Simulation summary

With r²SCAN, we obtain for γ′-tetracobalt nitride (biaxially strained by +3% in the (111) plane) (remark: without LO-TO splitting) a maximum zone-center phonon frequency (no LO-TO splitting) of 626 cm^-1.
Calculations on PdAuIn2 in P-3m1 (+1.5% biaxial strain in the (0001) plane) with PET-OMat-S (machine-learned potential) (remark: without LO-TO splitting) yield a maximum zone-center phonon frequency (no LO-TO splitting) of 173 cm^-1.
With CHGNet 0.3.0 (machine-learned potential), we obtain for rhombohedral MnAgF6 in R-3, No. 148 (remark: without LO-TO splitting) a maximum zone-center phonon frequency (no LO-TO splitting) of 526 cm^-1.
Calculations on rhombohedral Ca2Co3Cu in R-3m, No. 166 (lattice fixed to that of Ca2Co3Au) with r²SCAN (remark: without LO-TO splitting) yield a maximum zone-center phonon frequency (no LO-TO splitting) of 223 cm^-1.
With HSE06, we obtain for cubic AuZn3 in Pm-3m, No. 221 (lattice fixed to that of AuNi3) (remark: without LO-TO splitting) a maximum zone-center phonon frequency (no LO-TO splitting) of 262 cm^-1.
Calculations on δ-tungsten carbide with rev-vdW-DF2 (remark: without LO-TO splitting) yield a maximum zone-center phonon frequency (no LO-TO splitting) of 614 cm^-1.
With PET-MAD-S 1.6 (machine-learned potential), we obtain for rhombohedral InGa4P2Sb3 in R3m, No. 160 (remark: without LO-TO splitting) a maximum zone-center phonon frequency (no LO-TO splitting) of 356 cm^-1.
With PBEsol, we obtain for stannite copper magnesium tin sulfide (remark: without LO-TO splitting) a maximum zone-center phonon frequency (no LO-TO splitting) of 364 cm^-1.
With PBEsol, we obtain for hexagonal lanthanum scandate (LaScO3) in P6_3/mmc, No. 194 (remark: without LO-TO splitting) a maximum zone-center phonon frequency (no LO-TO splitting) of 685 cm^-1.
With rigid-ion Morse (force field), we obtain for orthorhombic ordered Sn0.25Si0.75O2 in Pmmm, No. 47 (remark: without LO-TO splitting) a maximum zone-center phonon frequency (no LO-TO splitting) of 1012 cm^-1.
With r²SCAN, we obtain for orthorhombic Ga4AlAs2P3 in Imm2, No. 44 (remark: without LO-TO splitting) a maximum zone-center phonon frequency (no LO-TO splitting) of 429 cm^-1.
Calculations on orthorhombic Y2Ni2Cu in Immm, No. 71 with HSE06 (remark: without LO-TO splitting) yield a maximum zone-center phonon frequency (no LO-TO splitting) of 200 cm^-1.
Calculations on monoclinic Mg8SeSTe6 in Pm, No. 6 (+2% uniaxial strain parallel to [010]) with r²SCAN (remark: without LO-TO splitting) yield a maximum zone-center phonon frequency (no LO-TO splitting) of 311 cm^-1.
Calculations on Au3SF2 in Immm (+1.6% uniaxial strain along [100]) with r2SCAN+D3(BJ) (remark: without LO-TO splitting) yield a maximum zone-center phonon frequency (no LO-TO splitting) of 350 cm^-1.
Calculations on InS in P63/mmc with PET-OMat-S+D3(BJ) (machine-learned potential) (remark: without LO-TO splitting) yield a maximum zone-center phonon frequency (no LO-TO splitting) of 291 cm^-1. Measurements on InS (Pnnm) find a highest zone-centre phonon of 317.6 cm⁻¹ (single crystal, 300 K, Raman scattering).
Calculations on Cs2PbCl6 in P-3m1 with HSE06 (remark: without LO-TO splitting) yield a maximum zone-center phonon frequency (no LO-TO splitting) of 274 cm^-1.
Calculations on tetragonal CsNaHgS2 in I-4m2, No. 119 with vdW-DF-C09 (remark: without LO-TO splitting) yield a maximum zone-center phonon frequency (no LO-TO splitting) of 282 cm^-1.
With PET-MAD-S 1.6 (machine-learned potential), we obtain for monoclinic Ta2W2Mo in C2/m, No. 12 (remark: without LO-TO splitting) a maximum zone-center phonon frequency (no LO-TO splitting) of 190 cm^-1.
Calculations on rhombohedral zinc silicon nitride (ZnSiN2) in R-3m, No. 166 with PBEsol (remark: without LO-TO splitting) yield a maximum zone-center phonon frequency (no LO-TO splitting) of 725 cm^-1.
Calculations on NaCl-type barium oxide (biaxially strained by -0.5% in the (110) plane) with PBEsol (remark: without LO-TO splitting) yield a maximum zone-center phonon frequency (no LO-TO splitting) of 109 cm^-1. In experiments on unstrained BaO (Fm-3m), the highest zone-centre phonon is 146 cm⁻¹ (infrared TO mode).
With r²SCAN, we obtain for Hf8Rh2AgAu in I4/mmm (-2% biaxial strain in the (110) plane) (remark: without LO-TO splitting) a maximum zone-center phonon frequency (no LO-TO splitting) of 182 cm^-1.
With r2SCAN+D3(BJ), we obtain for monoclinic nitrosyl chloride (NOCl) in P2_1/c, No. 14 (at a pressure of 4 GPa) (remark: without LO-TO splitting) a maximum zone-center phonon frequency (no LO-TO splitting) of 2023 cm^-1.
Calculations on tetragonal Ta4AlW5 in P4/mmm, No. 123 (biaxially strained by +0.5% in the (001) plane) with r²SCAN (remark: without LO-TO splitting) yield a maximum zone-center phonon frequency (no LO-TO splitting) of 346 cm^-1.
Calculations on ZrAuAl in P-6m2 with PBEsol (remark: without LO-TO splitting) yield a maximum zone-center phonon frequency (no LO-TO splitting) of 334 cm^-1.
Calculations on beta-molybdenum digermanide in I4/mmm, No. 139 with PBEsol (remark: without LO-TO splitting) yield a maximum zone-center phonon frequency (no LO-TO splitting) of 265 cm^-1.
With PBEsol, we obtain for rhombohedral CrNiF6 in R-3, No. 148 (remark: without LO-TO splitting) a maximum zone-center phonon frequency (no LO-TO splitting) of 561 cm^-1.
Calculations on orthorhombic MgHgBeS3 in Imm2, No. 44 with PBEsol (remark: without LO-TO splitting) yield a maximum zone-center phonon frequency (no LO-TO splitting) of 526 cm^-1.
Calculations on ZnMoO4 in P2/c with PBEsol (remark: without LO-TO splitting) yield a maximum zone-center phonon frequency (no LO-TO splitting) of 859 cm^-1. In experiments on ZnMoO4 (P2/c), the highest zone-centre phonon is 878 cm⁻¹ (powder, FT-Raman).
With r²SCAN, we obtain for HfTi3Si2C6 in P3m1 (remark: without LO-TO splitting) a maximum zone-center phonon frequency (no LO-TO splitting) of 812 cm^-1.
With PET-MAD-S 1.6+D3(BJ) (machine-learned potential), we obtain for orthorhombic Sc2WN4 in Fddd, No. 70 (remark: without LO-TO splitting) a maximum zone-center phonon frequency (no LO-TO splitting) of 918 cm^-1.
Calculations on LiNbO3-type ZnSnO3 in R3c with r²SCAN (remark: without LO-TO splitting) yield a maximum zone-center phonon frequency (no LO-TO splitting) of 701 cm^-1.
Calculations on tetragonal LaCoNiAs2 in I-4m2, No. 119 (-2% uniaxial strain parallel to [001]) with MACE-MPA-0 (machine-learned potential) (remark: without LO-TO splitting) yield a maximum zone-center phonon frequency (no LO-TO splitting) of 231 cm^-1.